compound & space group & system & method & atomic volume [Å3/atom] & experiment \\
\hline
ordered W$_{0.5}$Mo$_{0.5}$S$_{2}$ & P$\bar{6}$m2 & +4.5% biaxial strain in the (0001) plane & r²SCAN+rVV10 & 19 & - \\
ZnTeO4 & P2/c & +3.6% biaxial strain in the (010) plane & r2SCAN & 12 & - \\
BaSb$_{2}$O$_{6}$ & P4/mmm & - & vdW-DF-C09 & 15 & BaSb2O6 (P-31m): volume 15.59 Å³/atom (294 K, diffraction) \\
TaNb2Pt3 & P4/mmm & - & MACE-MPA-0 (machine-learned potential) & 16 & - \\
AlLaZnIn2 & I4mm & - & AM05 & 23 & - \\
GaAgSSe & I2$_{1}$2$_{1}$2$_{1}$ & - & OFR2 & 23 & - \\
AlV$_{4}$MgC$_{2}$ & P$\bar{6}$m2 & - & MACE-MPA-0 (machine-learned potential) & 13 & - \\
CuRuMoW & Pmm2 & - & SG4 & 14 & - \\